Compound  Space group  System  measured  Method  Remark  Result
monoclinic PdAuAg4  C2/m, No. 12  neutral Au antisite on the Pd site (Au_Pd), 36-atom cell, chemical potentials of the pure elements  -  HSE06  doubtful: it includes the strain energy of another functional's geometry  formation energy 0.4 eV
Cu2GeS3  Cmc21  Sn substituting for Ge, 1 in 6  undoped Cu2GeS3 (Cc): band gap 1.65 eV (powder, 295 K, quantum-efficiency edge)  LDA  -  theoretical widest gap near the Fermi level 0.222 eV; theoretical gap between filled and empty levels 0.222 eV
monoclinic MgCu2SiSe3Te  Cm, No. 8  (010) face, 16.3 Å thick film  -  PBEsol+U  -  electron affinity 4.1 eV
cubic Pt7Cu  Fm-3m, No. 225  Fe substitutional on Cu (Fe_Cu), 1/4 substitution  -  HSE06  doubtful  substitution energy -1.5 eV
hexagonal MnPtAl  P6_3/mmc, No. 194  (11-20) face, 8.6 Å thick film  -  r²SCAN  -  magnetic moment 1.4 μB per atom
orthorhombic Ca2Cu4AlGe3  C222, No. 21  Fe substitutional on Cu (Fe_Cu) (site 2 of 3), 1/12 substitution  -  GGA-PBEsol  -  density of states within about 0.4 eV of the Fermi level 0.422 states/eV per atom; spin polarisation near the Fermi level -2.13 %; largest spin moment on one atom 1.709 μB
cubic Mn2CoAl  F-43m, No. 216  -  -  vdW-DF2  doubtful  largest spin moment on one atom 2.663 μB
rhombohedral Al3C  R-3m, No. 166  Ge substitutional on Al (Ge_Al) (12-fold site), 1/21 substitution  -  PET-OMat-S (machine-learned potential)  -  substitution energy 0.2 eV
cubic AuNiBi  F-43m, No. 216  Zn substitutional on Ni (Zn_Ni), 1/8 substitution  -  r²SCAN  -  substitution energy 0.0 eV
Ru7IrSi8  Fmmm  neutral Ru vacancy (site 3 of 3), 32-atom cell, from the pure elements  -  r²SCAN  -  formation energy 1.6 eV
orthorhombic NaNpCO5  Pmn2_1, No. 31  -  -  r2SCAN0  -  theoretical gap between filled and empty levels 5.599 eV; largest spin moment on one atom 2.171 μB
monoclinic Co2Cu5  C2/m, No. 12  (001) face, 7.6 Å thick film  -  HSE12s  doubtful: the cells may be in different spin or electronic states, so their differences needn't come from the stated change  magnetic moment 0.7 μB per atom